Transverse speed of sound: calculated and measured

fcc Ni
- calculated, r2SCAN+D3: 3.48 km/s
- calculated, DFT (PBEsol): 3.386 km/s
- calculated, PET-OMat-S (machine-learned potential): 3.207 km/s
- calculated, PBE+rVV10L: 3.277 km/s
- calculated, SCAN: 3.609 km/s
- calculated, DFT (PBE): 3.248 km/s
- calculated, DFT-LDA: 3.432 km/s
- calculated, r2SCAN+D4: 3.45 km/s
- measured: 2990 m/s, or 2.99 km/s

cubic Yb2O3
- calculated, r2SCAN meta-GGA: 2.73 km/s
- measured: 2.801 km/s (Mn2O3 type, polycrystal, 298 K, resonance)

dolomite CaMg(CO3)2 (R-3)
- calculated, PET-OMAD-S (machine-learned potential): 3.93 km/s
- calculated, DFT (PBEsol): 3.99 km/s
- calculated, r2SCAN meta-GGA: 4.07 km/s
- measured: 4.16 km/s (dolomite)
- measured: 4.23 km/s (dolomite)
- measured: 3.994 km/s (trigonal, 298 K, Hill average of single-crystal stiffnesses, ultrasonic pulse)
- measured: 4.12 km/s (dolomite)

half-Heusler LuNiSb (F-43m)
- calculated, PET-OMat-S+D3(BJ) (machine-learned potential): 2.67 km/s
- calculated, DFT (PBE): 2.523 km/s
- calculated, SevenNet-0 (machine-learned potential): 1.914 km/s
- calculated, r2SCAN meta-GGA: 2.65 km/s
- calculated, PET-OMAD-S (machine-learned potential): 2.341 km/s
- calculated, AM05+U: 2.523 km/s
- calculated, DFT (PBEsol): 2.604 km/s
- calculated, PET-OMat-S (machine-learned potential): 2.654 km/s
- measured: 2.585 km/s (polycrystal, 295 K, ultrasonic pulse measurement)

gamma-Si3N4 (Fd-3m)
- calculated, DFT (PBE): 7.927 km/s
- calculated, DFT (PBEsol): 7.95 km/s
- calculated, PET-MAD-S 1.6+D3(BJ) (machine-learned potential): 8.021 km/s
- calculated, r2SCAN meta-GGA: 8.24 km/s
- calculated, BLYP: 7.94 km/s
- calculated, CHGNet 0.3.0 (machine-learned potential): 6.02 km/s
- calculated, optB88-vdW: 7.99 km/s
- calculated, DFT-LDA: 8.04 km/s
- measured: 7.84 km/s (cubic spinel (gamma), ceramic, Brillouin scattering)

alpha-Ti3AlC2
- calculated, AM05: 5.58 km/s
- calculated, DFT (PBE): 5.5 km/s
- calculated, rVV10: 5.48 km/s
- calculated, r2SCAN meta-GGA: 5.69 km/s
- calculated, DFT-LDA: 5.59 km/s
- calculated, RPBE: 5.45 km/s
- calculated, revPBE: 5.47 km/s
- calculated, DFT (PBEsol): 5.57 km/s
- measured: 5.44 km/s (polycrystal, ultrasonic pulse-echo)

Be2SiO4 (R-3)
- calculated, r2SCAN meta-GGA: 5.92 km/s
- calculated, r2SCAN, from the elastic constants: 5.92 km/s
- measured: 5.74 km/s (isotropic average of measured elastic constants)

rutile-type MnF2
- calculated, DFT-LDA: 2.54 km/s
- calculated, r2SCAN meta-GGA: 2.716 km/s
- calculated, SCAN: 2.77 km/s
- calculated, DFT (PBEsol): 2.616 km/s
- calculated, optB86b-vdW: 2.61 km/s
- calculated, vdW-DF-cx: 2.62 km/s
- calculated, DFT (PBE): 2.666 km/s
- calculated, r2SCAN+U: 2.75 km/s
- measured: 2.764 km/s (rutile, 293 K, Hill average of single-crystal constants, pulse ultrasonic)
- measured: 2.802 km/s (rutile, 298 K, isotropic Hill average from single-crystal elastic constants, ultrasonic pulse)
- measured: 2.841 km/s (rutile, 300 K, Hill average of single-crystal constants, pulse ultrasonic)